Calculations on MoP (space group P-6m2) (-2.25% biaxial strain in the (0001) plane) with CHGNet 0.3.0 (machine-learned potential) yield an atomic volume of 14.3 Å³ per atom. In experiments on unstrained MoP (P-6m2), the volume is 14.35 Å³/atom (diffraction). With r2SCAN meta-GGA, we obtain for WMoO₆ (space group Imma, No. 74) (at 1.5 gigapascals) an atomic volume of 13.9 Å³ per atom. With SevenNet-l3i5 (machine-learned potential), we obtain for InGaScAlO6 (space group R3) an atomic volume of 10.9 Å³ per atom. With DFT (PBE), we obtain for Hg₂STe (space group P4̄m2, No. 115) an atomic volume of 31.8 Å³ per atom. Calculations on NaBiS2 (space group R-3m) (at 4.5 GPa) with PBE+D3 yield an atomic volume of 22.0 Å³ per atom. With DFT (PBEsol), we obtain for BaCaSi₄ (space group P3̄m1, No. 164) an atomic volume of 22.6 Å³ per atom. Calculations on r-BN (space group R3m, No. 160) with GFN1-xTB (tight binding) yield an atomic volume of 9.2 Å³ per atom. Experiment gives BN (F-43m) a volume of 5.91 Å³/atom (diffraction). Calculations on GeBiSbSe₄ (space group I4̄m2, No. 119) (at 3 gigapascals) with r2SCAN meta-GGA yield an atomic volume of 25.7 Å³ per atom. With DFT (PBEsol), we obtain for CdMg₄O₅ (space group I4̄m2, No. 119) ((001) in-plane biaxial strain of +0.8%) an atomic volume of 12.7 Å³ per atom. With PBE+U, we obtain for CdCoTa2O7 (space group Ima2) an atomic volume of 12.9 Å³ per atom. Calculations on Pr₂Ni₃Ge₅ (space group Ibam, No. 72) with DFT (PBE) yield an atomic volume of 17.6 Å³ per atom. With PET-OMat-S (machine-learned potential), we obtain for RhCu (space group Pmma, No. 51) an atomic volume of 13.2 Å³ per atom.